Formula; Space group; System; observed; Theory; Remark; Volume per atom [Å3/atom]
La₂BiTe; Pmmm; -; -; r²SCAN; -; 35.6
MgSn3N4; I4/mmm; -; -; GGA-PBEsol; -; 12.7
HfSiO₄ (hafnium(IV) silicate); I4₁/amd; under biaxial strain of +1% in the (001) plane; unstrained HfSiO4 (I41/amd): volume 10.73 Å³/atom (diffraction); HSE; -; 10.8
Cs₂BaCd₂Te₄; C2/m; -; -; HSE; -; 42.7
CsMnBr₃ (caesium manganese bromide); P6₃/mmc; under biaxial strain of +2% in the (0001) plane; unstrained CsMnBr3 (P63/mmc): volume 32.76 Å³/atom (diffraction); r²SCAN; not the ground state; 34.6
Al₃B₃As₄Sb₂; P3m1; -; -; r²SCAN; -; 20.0
Hf₃B₂; P4/mbm; -; -; PET-OMat-S (machine-learned potential); -; 14.6
Li₃NbO₄ (trilithium niobate); I4̄2m; -; Li3NbO4 (C2/m): volume 9.48 Å³/atom (300 K, diffraction); r²SCAN-L; -; 11.2
Zr₃NiO; Cmcm; -; -; PET-MAD-S 1.6 (machine-learned potential); -; 16.1
ordered In₀.₂₅Al₀.₇₅P; Amm2; -; -; WC; -; 21.9
Hf2TiN; Cmmm; -; -; GGA-PBEsol; -; 16.1
ZrTaW₂C₄; C2/m; P = 1.5 GPa; -; optB88-vdW; -; 11.3
Gd₂CN₂O₂; P3̄m1; -; -; GGA-PBEsol; -; 14.2
Cu₂HgSnTe₄; Fmm2; -; -; r²SCAN; -; 30.3
CN; F4̄3m; -; -; GGA-PBEsol; -; 6.0
ordered InAs₀.₈₇₅Sb₀.₁₂₅; P4̄m2; under biaxial strain of +2.4% in the (001) plane; -; r²SCAN; -; 29.9